When GaBP2 (space group P3m1) is calculated with GGA-PBEsol, the Hill shear modulus is 81.63 GPa, the polycrystalline Young's modulus (Hill) is 196.9 GPa, the single-crystal elastic constant C11 is 218.1 GPa, the single-crystal elastic constant C12 is 52.40 GPa and the single-crystal elastic constant C13 is 40.68 GPa.
When ordered Ga0.25Al0.75N (space group P3m1) is calculated with GW (G0W0 from PBE), the theoretical direct band gap is 4.836 eV. When Ga0.25Al0.75N (alloy, wurtzite, P63mc) is measured, the band gap is 5.25 eV (film, 300 K, deep-UV photoluminescence).
We ran r2SCAN+SOC on AgCuSn (space group R3m) (remark: doubtful: it includes the strain energy of another functional's geometry) and found that its formation energy from the elements is 0.2 eV/atom.
We ran r²SCAN on α-magnesium dihydride (space group P4_2/mnm) (+2.25% shear, axes [001] and [100]) and found that its total energy per atom referenced to zero strain is 0.652 meV per atom and its shearing stress (τ) is 0.927 GPa.